At the PBEsol level, ordered Ga0.2Al0.8As [R3m] (under biaxial strain of -1% in the (11-20) plane) shows a lattice constant a of 3.992 Å, a lattice constant c of 48.67 Å, a density of 4.063 g/cm³, a mean distance to the nearest neighbour of 2.442 Å, a shortest distance from As to its first shell of neighbours of 2.438 Å and a longest distance from As to its first shell of neighbours of 2.454 Å.
At the PBE level, ordered Sn0.125Si0.875C [R3m] shows a lattice constant a of 3.159 Å, a lattice constant c of 62.16 Å, a density of 3.816 g/cm³, a mean distance to the nearest neighbour of 1.901 Å, a shortest distance from Si to its first shell of neighbours of 1.847 Å and a longest distance from Si to its first shell of neighbours of 1.927 Å.
According to PBE, TbV6Ge6 [P6/mmm] has a lattice constant a of 5.259 Å and a lattice constant c of 8.478 Å.
At the PBEsol level, HfSnS4 [P-4m2] shows a lattice constant a of 4.323 Å, a lattice constant c of 6.683 Å, a density of 5.657 g/cm³, a mean distance to the nearest neighbour of 2.497 Å, a shortest distance from Hf to its first shell of neighbours of 2.457 Å and a longest distance from Hf to its first shell of neighbours of 2.457 Å.
Experimentally, TaNO (P21/c) has a = 4.967, b = 5.035, c = 5.183 Å (baddeleyite (monoclinic), 300 K, powder XRD, on the paper's own axes). According to r2SCAN, β-TaNO [P21/c] has a lattice constant a of 4.979 Å, a lattice constant b of 5.043 Å, a lattice constant c of 5.195 Å, a density of 10.89 g/cm³, a mean distance to the nearest neighbour of 2.026 Å and a β of the conventional cell of 99.57 °.
Measurements on Bi2O2Se (I4/mmm) find a = 3.88, c = 12.16 Å (tetragonal layered). According to PBEsol, Bi2O2Se [I4/mmm] has a lattice constant a of 3.874 Å, a lattice constant c of 12.15 Å, a density of 9.635 g/cm³, a mean distance to the nearest neighbour of 2.504 Å, a shortest distance from Bi to its first shell of neighbours of 2.315 Å and a longest distance from Bi to its first shell of neighbours of 2.315 Å.
According to r2SCAN, Ga5AlN6 [R3] (uniaxial strain ε = +1% along [0001]) has a lattice constant a of 5.487 Å, a lattice constant c of 15.64 Å, a density of 5.615 g/cm³, a mean distance to the nearest neighbour of 1.926 Å, a shortest distance from Ga to its first shell of neighbours of 1.943 Å and a longest distance from Ga to its first shell of neighbours of 1.969 Å.
At the PBE level, TiVO4 [I-4m2] (+1.2% biaxial strain in the (001) plane) shows a lattice constant a of 3.817 Å, a lattice constant c of 9.405 Å, a density of 3.946 g/cm³, a mean distance to the nearest neighbour of 1.942 Å, a shortest distance from O to its first shell of neighbours of 1.939 Å and a longest distance from O to its first shell of neighbours of 2.009 Å.